Computed values

compound  symmetry  system  functional  remark  top optical phonon [cm⁻¹]  measured
ordered Ge0.3Si0.7  Imm2, no. 44  uniaxial ε_[010] = +1%, ε⊥ = 0  r²SCAN  without LO-TO splitting  499  Ge0.3Si0.7 (alloy, Fd-3m): highest zone-centre phonon = 499 cm⁻¹ (film, Raman)
SnAgAuPd2  P3m1, no. 156  -  PBEsol  without LO-TO splitting  201  -
Ta4W5  C2/m, no. 12  -  PBEsol  without LO-TO splitting  204  -
HgCd3S2Te2  P3m1, no. 156  under uniaxial strain of -1% in the [0001] direction  N12  without LO-TO splitting  273  -
BiCa2Br  R-3m, no. 166  -  PBEsol  without LO-TO splitting  196  -
BiSbS3  Pmn2_1, no. 31  using the BiSbSe3 cell parameters  rVV10  without LO-TO splitting  296  -
SrCaAgSb  F-43m  -  PET-OMAD-S (machine-learned potential)  without LO-TO splitting  151  -
LaIrAs  I41md  -1% biaxial strain in the (100) plane  r²SCAN  without LO-TO splitting  248  -
Zn3S2Se  P63mc  -  r²SCAN  without LO-TO splitting  338  -
Zn3Hg3Se4Te2  Cm, no. 8  at p = 1 GPa  Stillinger-Weber (force field)  without LO-TO splitting  305  -
TaPd2Al  P4/mmm  -  r²SCAN  without LO-TO splitting  300  -
BaSiF6  Fm-3m  +1.5% biaxial strain in the (001) plane  r²SCAN  without LO-TO splitting  708  -